AlVO₄ (P1̄)
functional: r²SCAN+U
volume: 11.8 Å3/atom

Sr₇LaSi₁₆ (Cmmm)
functional: r²SCAN+rVV10
magnetization M: 0.00 Bohr magnetons per atom

(As2)(S6)2(As4O6)2 (R-3m), gap: HSE06, wavelength: 589, thickness: 500
functional: r²SCAN with independent particles and HSE06's gap, where absorption reaches 1 per μm
remark: 0.61 eV above the gap
photon energy at which the absorption coefficient reaches 1 μm⁻¹: 3.54 eV

WOF₆ (101̄) (Cm)
functional: r²SCAN+U+rVV10
surface energy σ: 0.11 J m⁻²

Ca₄MgS₅ (310) (I4/m)
functional: DFT-r2SCAN
surface energy σ: 0.50 J m⁻²

PtGe₄ (Ccce)
functional: Eliashberg theory (on r²SCAN's linear response, with PBEsol's spin-orbit correction)
linear specific heat coefficient γel (r2SCAN, incl. any SOC correction): 2.40 mJ/(mol K²)
anisotropic Migdal–Eliashberg critical temperature Tc (r²SCAN, SOC-corrected where applicable): 0.0 K
electron-phonon coupling constant λ: 0.26
superconducting critical temperature Tc from the isotropic Eliashberg equations: 0.0 K
λ × mean-squared phonon energy from r2SCAN (SOC correction included, if any): 69 meV²
logarithmic moment ω_log of the Eliashberg spectral function at the r2SCAN level, after any spin-orbit correction: 13.2 meV

GeMo₄Se₈ (511) (F4̄3m)
functional: r²SCAN+rVV10
surface energy σ: 0.73 J m⁻²

La3ZnN2 (P63/mmc), wavelength: 633, thickness: 10
functional: DFT-r2SCAN
spectrally averaged (400–700 nm) volume-normalised absorption of a small nanosphere in water: 17.0 μm² per μm³
spectrally averaged (700–1350 nm) volume-normalised absorption of a small nanosphere in water: 11.9 μm² per μm³
average interband ε2 from 800 to 2500 nm: 17.4

KMn₂Bi₂ (I4/mmm)
functional: r²SCAN+rVV10
highest magnetic moment on any atom: 4.20 μB
saturation magnetic polarisation Js: 0.00 T
abs((N_↑ − N_↓)/(N_↑ + N_↓)) at EF: 0.00 %
lowest energy among non-FM spin configurations, referenced to FM: -87 meV per magnetic atom

Sr₃LaBi₃ (P2₁3), temperature: 600, carriers: electrons, doping: 19
functional: strained cells' stresses (r²SCAN+rVV10)
longitudinal modulus M passed to AMSET: 69 GPa

CsSbTe₄ (P1̄)
functional: r²SCAN+rVV10
formation energy from the elements: -0.40 eV atom⁻¹

Cs₄Li₂WNiAs₄ (I222)
functional: r²SCAN+rVV10
formation energy from the elements: -0.54 eV atom⁻¹

Ba₂PtTe (Fm3̄m)
functional: r²SCAN+rVV10
K0: 43 GPa

SrTa₃O₆ (Immm)
functional: DFT-r2SCAN
formation energy from the elements: -2.90 eV atom⁻¹

GdTiTaO6 (Pna21)
functional: r²SCAN+U
formation energy from the elements: -3.52 eV atom⁻¹

AgCuIn2Te4 (I-4), temperature: 300
functional: Boltzmann equation in PET-MAD, on a structure that the potential relaxed and DFT didn't
mean phonon thermal conductivity κph at 300 K from the Peierls-Boltzmann equation with a learned interatomic potential: 3.51 W/(m·K)
κph at 300 K along the most thermally conductive direction, from the BTE using a machine learning potential (MLP): 3.56 W/(m·K)
lattice contribution to the thermal conductivity at 300 K, minimized over direction (Boltzmann equation, ML interatomic potential): 3.42 W/(m·K)
lattice thermal conductivity anisotropy ratio κ_max/κ_min at 300 K (BTE, machine-learned potential): 1.04
average isotopically pure lattice thermal conductivity at 300 K (BTE, machine-learning potential): 3.53 W/(m·K)
average phonon linewidth-to-frequency ratio at 300 K from the Boltzmann transport equation with a machine-learned interatomic potential: 2.16 %

ZnGaNOF6 (P3)
functional: HSE06+D3
calculated direct band gap: 5.08 eV
density: 3.40 g cm⁻³
decomposition energy ΔEd (compound minus competing phases): 11 meV atom⁻¹

Sr3PtAs2 (R-3c), temperature: 600, bands: hse06, carriers: electrons, doping: 19
functional: phonons at Γ and the response to a field (r²SCAN)
static dielectric constant εs (AMSET input): 16.1
effective PO phonon energy ħω_PO: 18 meV

KNbSe₂ (P6₃/mmc)
functional: r²SCAN+rVV10
volume: 22.5 Å3/atom
experimental value: volume = 22.34 Å³/atom (diffraction)

ordered Hg₀.₅Cd₀.₅Te (F4̄3m)
functional: r²SCAN+rVV10
K0: 43 GPa

LaI₃ (R3̄c)
functional: DFT-r2SCAN
density: 4.53 g cm⁻³
decomposition energy ΔEd (compound minus competing phases): 68 meV atom⁻¹
cohesive energy: 3.63 eV atom⁻¹
experimental value: LaI3 (Cmcm): cohesive energy = 3.67 eV per atom (heats of formation); LaI3 (orthorhombic, Cmcm): density = 5.6 g/cm³ (298 K)

Gd2CuTiO6 (P21/m)
functional: r²SCAN+U
highest magnetic moment on any atom: 6.86 μB
saturation magnetic polarisation Js: 0.00 T
lowest energy among non-FM spin configurations, referenced to FM: -37 meV per magnetic atom

half-Heusler ZrCoSb (F4̄3m)
functional: r²SCAN with the gap of HSE06, with independent particles
extinction coefficient κ of the film at a wavelength of 365 nm: 3.16
film refractive index at 365 nm: 4.90

Mg₁₃Se₇S₆ (P6₃)
functional: DFT-r2SCAN
formation energy from the elements: -1.55 eV atom⁻¹

Y₃Pd₇Au₂ (P4/mmm)
functional: r²SCAN+rVV10
density: 11.25 g cm⁻³
decomposition energy ΔEd (compound minus competing phases): -1 meV atom⁻¹
cohesive energy: 5.21 eV atom⁻¹
N(EF): 0.12 per eV per atom

K₂BaBeI₆ (Cmc2₁)
functional: DFT-r2SCAN
K0: 11 GPa

AgAu₃Si₄P₄ (P6₃mc)
functional: r²SCAN with the gap of HSE06, with independent particles
extinction coefficient κ of the film at a wavelength of 248 nm: 2.90
film refractive index at 248 nm: 3.23

CrVO₂(OH)₂ (Pm)
functional: r²SCAN+rVV10
formation energy from the elements: -2.01 eV atom⁻¹

Rb₄NaLu₃Ta₂O₁₂ (P2₁2₁2)
functional: r²SCANh
formation energy from the elements: -2.94 eV atom⁻¹

Ag₂AuIrS₄ (210) (Pbam)
functional: DFT-r2SCAN
remark: may be polar
surface energy σ: 0.71 J m⁻²

Pb₃(AsO₄)₂ (100) (P2₁/c)
functional: DFT-r2SCAN
ionization potential (IP): 5.78 eV

HgCd4Te5 (R3m)
functional: HSE06+D3
magnetization M: 0.00 Bohr magnetons per atom